DFT results

Formula, Space group, System, Method, Remark, Ionization potential [eV], lab value
(100) AlCd2AgO4 surface, "I-42m, tetragonal", 10.1 Å thick film, HSE06, -, 7.42, -
(100) ZrKF5 surface, "Immm, orthorhombic", 10.4 Å thick film, GGA-PBEsol, -, 7.94, -
HBiSe2O6, -, "neutral Se vacancy (site 1 of 2) in a sheet, 30-atom cell", GGA-PBEsol, doubtful, 5.86, -
K2PdS2, Cmc21, "(010) surface, 22.9 Å film", GGA-PBEsol, -, 3.15, -
(010) GaAuAg2F6 surface, "C2/m, monoclinic", 8.5 Å thick film, WC, -, 6.54, -
(010) AuLaS2 surface, "C2/m, monoclinic", 4.6 Å thick film, r²SCAN, -, 5.78, -
(100) Sn2Pb3SSe4 surface, "I4/mmm, tetragonal", 4.2 Å thick film, optPBE-vdW, -, 4.86, -
(010) ordered Cd0.8Hg0.2S0.6Se0.4 surface, "R3m, rhombohedral", 4.2 Å thick film, HLE16, -, 7.36, -
(100) ordered Cd0.6Hg0.4S0.6Se0.4 surface, "C2, monoclinic", 14.1 Å thick film, LDA, -, 5.93, -
InSbTe2, R-3m, "(10-10) surface, 6.4 Å film", HSE06, -, 4.90, -
Mg2SeI2, -, "neutral v_Se in a sheet, supercell size: 35 atoms", TASK, -, 4.70, -
Ge2SeTe, Pmc21, "sheet, 2 layers", r2SCAN+rVV10, doubtful, 4.28, -
(001) CuCd2P2O8 surface, "P-1, triclinic", 6.5 Å thick film, HSE06, -, 7.98, -
(010) InHBr surface, "C2/m, monoclinic", 13.1 Å thick film, GGA-PBEsol, -, 5.42, -
(100) AlZn2AgSe4 surface, "I-42m, tetragonal", 14.4 Å thick film, GGA-PBEsol, -, 5.77, -
InAlPSb, P3m1, "(11-20) surface, 4.2 Å film", LAK, -, 5.58, -
(11-20) SnMnTl2Cl6 surface, "R-3, rhombohedral", 11.1 Å thick film, BEEF-vdW, not the ground state, 5.66, -
CaBi2F8, I4/mmm, "(100) surface, 8.4 Å film", GGA-PBEsol, -, 8.21, -
(11-20) GaIrBaO6 surface, "P312, trigonal", 10.4 Å thick film, TM, -, 5.58, -
Ge3Si2C, P3m1, "(11-20) surface, 9.2 Å film", GAM, -, 4.35, -
LiFeAl2O6, C2/m, "(010) surface, 12.6 Å film", GGA-PBEsol, not the ground state, 6.23, -
(11-20) Cd2PbSTe2 surface, "P3m1, trigonal", 9.3 Å thick film, GGA-PBEsol, -, 5.10, -
Rb2AgNbS4, -, "(010) film, about 14 Å thick", GGA-PBEsol, -, 4.84, -
(11-20) ordered Cd0.5Hg0.5S0.5Se0.5 surface, "P3m1, trigonal", 4.2 Å thick film, r²SCAN, -, 6.01, -
(010) Sb2Se3 surface, "P21/m, monoclinic", 4.0 Å thick film, r²SCAN, -, 5.53, "Sb2Se3 (orthorhombic, Pbnm setting, Pnma): ionisation energy 5.13 eV ((100) face, XPS valence band edge and secondary electron cut-off)"
(010) Be2MgTe3 surface, "Cc, monoclinic", 6.3 Å thick film, HISS, -, 6.03, -
AsP, -, 2D slab, GGA-PBEsol, doubtful, 5.95, -
(11-20) SnLaSbO6 surface, "P312, trigonal", 10.7 Å thick film, r²SCAN, -, 7.18, -
(010) ordered Cd0.2Zn0.8Se0.8Te0.2 surface, "Imm2, orthorhombic", 4.1 Å thick film, HSE06, -, 5.53, -
RaPbTeO6, P312, "(11-20) surface, 11.0 Å film", r²SCAN, doubtful: the cell isn't fully relaxed, 7.09, -
SbInSeTe2, "R3m, rhombohedral", "2D slab, 1L", rev-vdW-DF2, doubtful, 5.04, -
(100) ordered Cd0.5Zn0.5S surface, "P-4m2, tetragonal", 13.8 Å thick film, GGA-PBEsol, -, 5.94, -